* ordered In0.25Ga0.25Al0.5P (#6), uniaxial [010] strain of -0.75%: DFT (r2SCAN) longest distance from P to its first shell of neighbours 2.550 Å, mean transverse strain 0.177 %
* Si2GeO6 (C2), -3% biaxial strain in the (001) plane: rigid-ion Morse (force field) volume 13 Å³ per atom
* ordered Bi2Te1.5Se1.5, atomically thin sheet, +2.25% in-plane biaxial strain: HSE06@PBE electron affinity 4.9 eV
* WS2 (#194), (0001) in-plane biaxial strain of -2.4%: PBE0@PBE calculated band gap 2.1 eV [measured: unstrained WS2 (P63/mmc): band gap 1.3 eV (approximate)]
* InGa2BSb4 (#25): DFT (PBEsol) volume 27 Å³ per atom
* LaAlInN3 (P3m1), on the lattice of YAlInN3: DFT (r2SCAN) calculated smallest direct gap 0.755 eV
* InP: DFT (r2SCAN) bulk modulus 67 GPa [measured: bulk modulus 71 GPa (cubic)]
* SiO2 (P6222), +0.5% uniaxial strain along [1-100]: GLLB-SC mean electron mass 0.57 electron masses [measured: SiO2 (amorphous): electron mass 0.5 m_e (film, tunnelling effective mass, thermally grown thin oxide, Fowler-Nordheim tunnelling)]
* IrSn2 (Fm-3m): PET-OMAD-S (machine-learned potential) volume 21 Å³ per atom [measured: volume 21.22 Å³/atom (diffraction)]
* Na2CO3 (C2/m): PBEsol+D3(BJ) calculated band gap 4.2 eV
* BiTe (#164), (0001) in-plane biaxial strain of +0.8%: GFN1-xTB (tight binding) volume 31 Å³ per atom [measured: unstrained BiTe (P-3m1): volume 33.94 Å³/atom (diffraction)]
* ordered In1.5Ga0.5NAs (#115), (100) in-plane biaxial strain of -2%: DFT (PBEsol) lattice constant c 21.52 Å, density 6.300 g/cm³, mean distance to the nearest neighbour 2.254 Å, shortest distance from N to its first shell of neighbours 2.077 Å, longest distance from N to its first shell of neighbours 2.223 Å, strain normal to the (100) plane 2.208 %
* InB5N5P (#156): PET-OMat-S (machine-learned potential) (remark: doubtful: it includes the strain energy of another functional's geometry) energy of formation -0.1 eV per atom
* ordered Hg0.2Zn0.8S0.6Se0.4 (#8), (0001) in-plane biaxial strain of +1%: Stillinger-Weber (force field) volume 22 Å³ per atom
* KCdCO3F (#187): DFT (r2SCAN) lattice constant a 5.052 Å, lattice constant c 4.436 Å, density 3.904 g/cm³, mean distance to the nearest neighbour 1.763 Å [measured: a = 5.132, c = 4.432 Å (293 K, diffraction)]
* ordered W0.8Mo0.2 (#12): EAM (force field) volume 16 Å³ per atom
* CrN (#139): DFT (PBEsol) lattice constant a 2.884 Å, lattice constant c 4.059 Å, density 6.492 g/cm³, mean distance to the nearest neighbour 2.030 Å [measured: CrN (cubic, Fm-3m): density 6.14 g/cm³ (theoretical density)]
* ordered In0.8Ga0.2P0.6As0.4 (#160): GFN1-xTB (tight binding) (remark: without LO-TO splitting) top optical phonon 360 cm⁻¹
* Y5Co4Si6 (#71): DFT (PBE) lattice constant a 4.066 Å, lattice constant b 9.387 Å, lattice constant c 13.84 Å
* ordered Mg0.75Zn0.25O (#123): DFT (PBE) calculated band gap 2.6 eV
* WMoS4 (P-6m2), -2% biaxial strain in the (0001) plane: GFN1-xTB (tight binding) (remark: doubtful: it relaxed to a cell whose proportions differ from the given one's by over 8%) volume 17 Å³ per atom
* Fe4CoPt5 (#123): DFT (LDA) density of states within about 0.2 eV of the Fermi level 0.870 states/eV per atom, spin polarisation near the Fermi level -37.65 %, largest spin moment on one atom 2.764 μB
* Sc2O3 (#167): DFT (PBEsol) lattice constant a 5.312 Å, lattice constant c 14.13 Å, density 3.980 g/cm³, mean distance to the nearest neighbour 2.056 Å, shortest distance from Sc to its first shell of neighbours 2.056 Å, longest distance from Sc to its first shell of neighbours 2.183 Å [measured: Sc2O3 (cubic, Ia-3): density 3860 kg/m³, or 3.86 g/cm³]
* In6GaBN8 (#111): DFT (PBEsol) (remark: doubtful) density of states within about 0.4 eV of the Fermi level 0.017 states/eV per atom